At the DFT-PBE level, VMnZn [Ama2, orthorhombic] shows a density of 7.243 g/cm³, a mean distance to the nearest neighbour of 2.322 Å, a lattice constant a of 7.767 Å, a lattice constant b of 8.558 Å, a lattice constant c of 4.725 Å and a mean distance from the V site to its 16 nearest neighbours of 2.856 Å. At the DFT-PBEsol level, CoPdB [Ima2] shows a density of 9.745 g/cm³, a mean distance to the nearest neighbour of 2.109 Å, a lattice constant a of 4.444 Å, a lattice constant b of 5.248 Å, a lattice constant c of 5.149 Å and a mean distance from the Pd site to its 15 nearest neighbours of 2.590 Å. According to DFT-PBE, Ge4SeS3 [Cm, monoclinic] has a density of 4.486 g/cm³ and a mean distance to the nearest neighbour of 2.555 Å. At the DFT-PBEsol level, BaSrZrTiO6 [F-43m, cubic] shows a density of 5.773 g/cm³, a mean distance to the nearest neighbour of 2.155 Å, a lattice constant a of 8.089 Å and a mean distance from the Zr site to its 6 nearest neighbours of 2.081 Å. At the DFT-PBEsol level, Pb4C3Ge [P-4m2] shows a density of 9.064 g/cm³, a mean distance to the nearest neighbour of 2.365 Å, a lattice constant a of 3.840 Å, a lattice constant c of 11.65 Å and a mean distance from the Pb site to its first shell of neighbours of 2.319 Å. At the DFT-PBE level, PbSnO3 [R32] shows a density of 8.038 g/cm³, a mean distance to the nearest neighbour of 2.187 Å, a lattice constant a of 5.963 Å, a lattice constant c of 15.05 Å and a mean distance from the Sn site to its 6 nearest neighbours of 2.142 Å. In the lab, PbSnO3 (phase not stated) shows a density of 8.1 g/cm³. According to DFT-PBEsol, In3AlO6 [R3, rhombohedral] has a density of 6.710 g/cm³, a mean distance to the nearest neighbour of 1.996 Å, a lattice constant a of 5.337 Å, a lattice constant c of 14.07 Å and a mean distance from the Al site to its 6 nearest neighbours of 1.950 Å. At the DFT-PBE level, Te2MoSe9 [Cmmm, orthorhombic] shows a density of 3.844 g/cm³, a mean distance to the nearest neighbour of 2.545 Å, a lattice constant a of 7.955 Å, a lattice constant b of 22.26 Å, a lattice constant c of 5.181 Å and a mean distance from the Se site to its 2 nearest neighbours of 2.570 Å. According to DFT-PBEsol, CdSe [Fm-3m] has a density of 7.087 g/cm³, a mean distance to the nearest neighbour of 2.820 Å, a lattice constant a of 5.640 Å and a mean distance from the Cd site to its 6 nearest neighbours of 2.820 Å. When CdSe (cadmoselite, wurtzite type, P63mc) is measured, the density is 5.66 g/cm³ (X-ray density). At the rev-vdW-DF2 level, SnGeSe2 [Cmc21] shows a density of 5.615 g/cm³, a mean distance to the nearest neighbour of 2.693 Å, a lattice constant a of 5.866 Å, a lattice constant b of 5.906 Å, a lattice constant c of 11.93 Å and a mean distance from the Se site to its first shell of neighbours of 2.716 Å. According to DFT-PBE, Cd2SSe [R-3m, rhombohedral] has a density of 6.293 g/cm³, a mean distance to the nearest neighbour of 2.791 Å, a lattice constant a of 3.969 Å, a lattice constant c of 19.48 Å and a mean distance from the Cd site to its 6 nearest neighbours of 2.809 Å. At the DFT-PBEsol level, MnFe2Ir4Ni5 [Pmmm, orthorhombic] shows a density of 14.21 g/cm³, a mean distance to the nearest neighbour of 2.533 Å, a lattice constant a of 3.595 Å, a lattice constant b of 3.680 Å, a lattice constant c of 10.86 Å and a mean distance from the Ir site to its 12 nearest neighbours of 2.576 Å. According to DFT-PBEsol, rock-salt AgF [Fm-3m] has a density of 7.212 g/cm³, a mean distance to the nearest neighbour of 2.444 Å, a lattice constant a of 4.889 Å and a mean distance from the F site to its 6 nearest neighbours of 2.444 Å. In the lab, it shows a density of 7.076 g/cm³ (293 K) and a = 4.92 Å (cF8). At the rev-vdW-DF2 level, MgCuS2 [P4mm, tetragonal] shows a density of 3.081 g/cm³, a mean distance to the nearest neighbour of 2.385 Å, a lattice constant a of 4.681 Å, a lattice constant c of 11.21 Å and a mean distance from the S site to its 4 nearest neighbours of 2.404 Å. At the DFT-PBE level, Ba2LaNbO6 [Fm-3m, cubic] shows a density of 5.973 g/cm³, a mean distance to the nearest neighbour of 2.262 Å, a lattice constant a of 8.750 Å and a mean distance from the La site to its 6 nearest neighbours of 2.368 Å. In experiments on it, a = 8.592 Å (cubic). At the DFT-PBEsol level, FePd [R-3m, rhombohedral] shows a density of 10.18 g/cm³, a mean distance to the nearest neighbour of 2.642 Å, a lattice constant a of 2.668 Å, a lattice constant c of 12.88 Å and a shortest distance from Pd to another atom of 2.642 Å. At the DFT-PBEsol level, NaCl-type CdTe shows a density of 7.348 g/cm³, a mean distance to the nearest neighbour of 3.004 Å, a lattice constant a of 6.009 Å and a mean distance from the Cd site to its 6 nearest neighbours of 3.004 Å. Experimentally, CdTe (F-43m) has a density of 5.86 g/cm³ (300 K). According to DFT-PBEsol, Hf4CoIr3Sb4 [P-43m, cubic] has a density of 12.79 g/cm³, a mean distance to the nearest neighbour of 2.648 Å, a lattice constant a of 6.201 Å and a mean distance from the Hf site to its 10 nearest neighbours of 2.935 Å. According to DFT-PBE, cubic CsPbF3 [Pm-3m] has a density of 5.594 g/cm³, a mean distance to the nearest neighbour of 2.655 Å, a lattice constant a of 4.903 Å and a mean distance from the F site to its 2 nearest neighbours of 2.452 Å. Experimentally, it has a density of 6 g/cm³ and a = 4.775 Å (diffraction). At the DFT-PBEsol level, Rb3CrBr6 [I4/mmm, tetragonal] shows a density of 3.361 g/cm³, a mean distance to the nearest neighbour of 2.737 Å, a lattice constant a of 8.158 Å, a lattice constant c of 11.70 Å and a mean distance from the Br site to its first shell of neighbours of 2.489 Å. According to rev-vdW-DF2, SnGeO2 [Pmc21, orthorhombic] has a density of 5.313 g/cm³, a mean distance to the nearest neighbour of 1.988 Å, a lattice constant a of 3.235 Å, a lattice constant b of 4.650 Å, a lattice constant c of 9.281 Å and a mean distance from the O site to its 3 nearest neighbours of 2.061 Å. At the DFT-PBEsol level, Ag5PS4 [Cmc21, orthorhombic] shows a density of 5.982 g/cm³, a mean distance to the nearest neighbour of 2.343 Å, a lattice constant a of 7.429 Å, a lattice constant b of 11.75 Å, a lattice constant c of 8.888 Å and a mean distance from the P site to its 3 nearest neighbours of 2.151 Å. At the DFT-PBE level, Pb3ZnSe4 [R-3m, rhombohedral] shows a density of 7.667 g/cm³, a mean distance to the nearest neighbour of 2.969 Å, a lattice constant a of 4.237 Å, a lattice constant c of 41.91 Å and a mean distance from the Se site to its 6 nearest neighbours of 3.011 Å. According to DFT-PBE, WO3 [Pm-3m, cubic] (biaxially strained by -1% in the (110) plane) has a density of 6.914 g/cm³, a mean distance to the nearest neighbour of 1.907 Å, a shortest distance from W to its first shell of neighbours of 1.898 Å, a longest distance from W to its first shell of neighbours of 1.915 Å and a strain normal to the (110) plane of 0.771 %. When unstrained WO3 (P21/c) is measured, the density is 7.16 g/cm³ (crystalline, approximate).